Calculated properties

compound & symmetry & system & measured & method & remark & result \\
\hline
HfZrTaCu & #139 & - & - & HISS & - & calculated band gap 0.00 eV \\
Mg2SiO4 & P-3m1 & +2.4% uniaxial strain along [11-20] & - & DFT (PBEsol) & - & energy relative to the unstrained cell 2.349 meV/atom; uniaxial stress, positive in tension 2.927 GPa \\
Ba4SiGe & R-3m & - & - & DFT (PBEsol) & - & volume 40.1 Å³ per atom \\
tricobalt nitride & #182 & - & - & MACE-MPA-0 (machine-learned potential) & - & volume 9.4 Å³ per atom \\
wolframite nickel tungsten oxide & - & +1.5% biaxial (010) strain at constant perpendicular cell length & NiWO4 (P2/c): optical gap = 3.0 eV (from a Tauc plot that assumes an indirect gap, at room temperature, by optical absorption, on a platelet of compacted powder) & HSE06 hybrid DFT & not the ground state & calculated band gap 3.67 eV \\
caesium nitrite & #44 & - & - & r2SCAN+D3(BJ) & doubtful & electron effective mass 3.83 electron masses \\
ScRu$_{3}$C & #221 & - & - & LAK & - & formation energy -0.35 eV per atom \\
Hf$_{2}$In$_{2}$N & #166 & - & - & OFR2 & - & density of states within about 0.2 eV of the Fermi level 0.372 states/eV per atom \\
L12 TiPd$_{3}$ & - & - & volume = 13.94 Å³/atom (diffraction) & r2SCAN-L & - & volume 15.0 Å³ per atom \\
ScHfN & P-6m2 & - & - & rMS-RPBEl & - & formation energy -1.13 eV per atom \\
Mg$_{6}$AgGa$_{2}$ & #189 & - & - & PET-OMat-S (machine-learned potential) & - & elastic constant C44 21.33 GPa; Poisson's ratio (Hill average) 0.273; longitudinal speed of sound in a polycrystal 4.738 km/s; transverse speed of sound in a polycrystal 2.648 km/s; elastic Debye temperature 322.5 K \\
Mg$_{2}$Ni$_{4}$AsP$_{3}$ & #38 & - & - & PBEsol+DMFT & - & largest lasting moment of a d shell in the paramagnet 0.046 μB; largest instantaneous moment of a d shell 0.954 μB; mass enhancement of the quasiparticles 1.175 \\
HfSnPt$_{3}$Se$_{10}$ & #156 & at a pressure of 1.5 GPa & - & rVV10 & - & density of states within about 0.4 eV of the Fermi level 0.218 states/eV per atom \\
LaTiGaGe$_{2}$ & #119 & - & - & DFT (PBEsol) & - & shear modulus (Hill average) 43.85 GPa; Young's modulus (Hill average) 113.3 GPa; elastic constant C11 148.0 GPa; elastic constant C12 73.30 GPa; elastic constant C13 60.15 GPa; elastic constant C33 135.8 GPa \\
La$_{2}$CuAg & #160 & - & - & DFT (PBEsol) & - & lowest optical phonon at the zone centre (negative if imaginary) 54.75 cm⁻¹ \\
calcium carbonate & #44 & - & - & DSH & - & calculated band gap 8.96 eV \\
Sn$_{2}$HfSiS$_{2}$Se$_{6}$ & #8 & - & - & rev-vdW-DF2 & doubtful: it includes the strain energy of another functional's geometry & energy of mixing from SnHfSSe3 and SnSiSSe3 in the P3m1 structure 33.98 meV/atom \\
SrYPt$_{2}$Zn & #22 & - & - & MS0 & - & calculated band gap 0.00 eV \\
Li$_{2}$TlGaTe$_{4}$ & #82 & - & - & r2SCAN meta-GGA & - & volume 32.3 Å³ per atom \\
Sr$_{2}$Ir$_{2}$AlSi & #99 & (001) in-plane biaxial strain of -1.5% & - & vdW-DF-cx & - & volume 22.4 Å³ per atom \\
TiAg5 & P-62m & - & - & r2SCAN meta-GGA & - & resistivity from phonons at 300 K (in the basal plane) 24.96 μΩ cm; resistivity from phonons at 300 K (along c) 31.11 μΩ cm; electron-phonon coupling constant λ 0.398; electrons' mean free path at 300 K 5.325 nm \\
Zn5S2Se3 & Imm2 & +2.4% uniaxial strain along [010] & - & r2SCAN meta-GGA & - & longest distance from S to its first shell of neighbours 2.362 Å; mean transverse strain -0.707 % \\
Zr3W3Ge2Si & P-62m & - & - & HSE06 hybrid DFT & - & volume 17.0 Å³ per atom \\
KMg2Cd2As3 & R-3m & - & - & r2SCAN meta-GGA & - & hole mass (harmonic mean over directions) 0.119 m_e \\